Computed values

CdHgSTe (P3m1) by GGA-PBEsol => a-axis lattice constant 4.355 Å, lattice parameter c 7.166 Å, theoretical density 6.667 g/cm³, mean distance to the closest neighbouring atom 2.614 Å
karrooite (magnesium dititanate) by GGA-PBEsol => a-axis lattice constant 3.721 Å, unit-cell edge length b 9.707 Å, lattice parameter c 9.991 Å, theoretical density 3.682 g/cm³, mean distance to the closest neighbouring atom 1.884 Å, shortest O–neighbor distance in the first coordination shell 1.801 Å; vs experiment: a = 3.745, b = 9.749, c = 9.991 Å (powder XRD, on the paper's own axes), density = 3.58 g/cm³
HfZr3N4 (R-3m), -0.75% uniaxial strain along [0001] by GGA-PBEsol => a-axis lattice constant 3.213 Å, lattice parameter c 31.28 Å, theoretical density 9.053 g/cm³, mean distance to the closest neighbouring atom 2.256 Å, shortest Hf–neighbor distance in the first coordination shell 2.236 Å, d_max from Hf to its first coordination shell 2.236 Å
sinoite (disilicon dinitride oxide), uniaxial strain ε = -1.2% along [100] by LDA => a-axis lattice constant 8.780 Å, unit-cell edge length b 5.515 Å, lattice parameter c 4.851 Å, theoretical density 2.833 g/cm³, mean distance to the closest neighbouring atom 1.659 Å, shortest Si–neighbor distance in the first coordination shell 1.621 Å; vs experiment: Si2N2O (Cmc21): a = 8.843, b = 5.473, c = 4.835 Å (diffraction, on the paper's own axes); unstrained Si2N2O (sinoite, Cmc21): density = 2.84 g/cm³
CuRh2O4 (Fd-3m) by GGA-PBEsol => a-axis lattice constant 8.479 Å, theoretical density 7.264 g/cm³, mean distance to the closest neighbouring atom 2.006 Å, shortest Cu–neighbor distance in the first coordination shell 1.996 Å, d_max from Cu to its first coordination shell 1.996 Å
Li2ZrMoO6 (R3) by GGA-PBEsol => a-axis lattice constant 5.239 Å, lattice parameter c 14.06 Å, theoretical density 4.428 g/cm³, mean distance to the closest neighbouring atom 1.940 Å
Ga2S2Se (P-3m1) by PBE+D3(BJ) => a-axis lattice constant 3.692 Å, lattice parameter c 9.601 Å, theoretical density 4.140 g/cm³, mean distance to the closest neighbouring atom 2.333 Å
Cd3In (Pm-3m) by GGA-PBE => a-axis lattice constant 4.576 Å, theoretical density 7.836 g/cm³, mean distance to the closest neighbouring atom 3.235 Å
ordered Ta0.5Nb0.5N (P-6) by GGA-PBEsol => a-axis lattice constant 5.186 Å, lattice parameter c 5.792 Å, theoretical density 11.14 g/cm³, mean distance to the closest neighbouring atom 2.071 Å
AuCr2GaO4 (C2/m) by GGA-PBEsol (remark: not the ground state) => a-axis lattice constant 12.63 Å, unit-cell edge length b 2.928 Å, lattice parameter c 5.020 Å, theoretical density 7.850 g/cm³, mean distance to the closest neighbouring atom 1.997 Å, conventional unit cell angle β 97.79 deg
Ta5TiC6 (C2/m) by r²SCAN => a-axis lattice constant 16.33 Å, unit-cell edge length b 3.149 Å, lattice parameter c 5.444 Å, theoretical density 12.89 g/cm³, mean distance to the closest neighbouring atom 2.212 Å, conventional unit cell angle β 109.5 deg
TaW6Mo (P2/m), -2% biaxial strain in the (001) plane by GGA-PBEsol => a-axis lattice constant 2.687 Å, unit-cell edge length b 4.387 Å, lattice parameter c 10.58 Å, theoretical density 18.44 g/cm³, mean distance to the closest neighbouring atom 2.687 Å, shortest Ta–neighbor distance in the first coordination shell 2.687 Å
Ti3Ta3Ru4Cu2 (P-3m1), biaxial ε∥ = +2.4%, (0001) plane by r²SCAN => a-axis lattice constant 4.481 Å, lattice parameter c 10.58 Å, theoretical density 10.99 g/cm³, mean distance to the closest neighbouring atom 2.623 Å, shortest Ti–neighbor distance in the first coordination shell 2.592 Å, d_max from Ti to its first coordination shell 3.148 Å
TiMoC (I-4m2), biaxial ε∥ = +1%, (001) plane by GGA-PBE => a-axis lattice constant 4.309 Å, lattice parameter c 8.495 Å, theoretical density 6.560 g/cm³, mean distance to the closest neighbouring atom 2.038 Å, shortest Mo–neighbor distance in the first coordination shell 1.993 Å, d_max from Mo to its first coordination shell 2.159 Å
2H delafossite silver indium oxide, biaxial ε∥ = -3%, (0001) plane by GGA-PBE => a-axis lattice constant 3.239 Å, lattice parameter c 12.93 Å, theoretical density 7.198 g/cm³, mean distance to the closest neighbouring atom 2.122 Å, shortest O–neighbor distance in the first coordination shell 2.101 Å, d_max from O to its first coordination shell 2.186 Å
WMo6C7 (P-6m2), biaxial ε∥ = +1.6%, (11-20) plane by r²SCAN => a-axis lattice constant 2.943 Å, lattice parameter c 20.09 Å, theoretical density 9.411 g/cm³, mean distance to the closest neighbouring atom 2.210 Å, shortest C–neighbor distance in the first coordination shell 2.209 Å, d_max from C to its first coordination shell 2.231 Å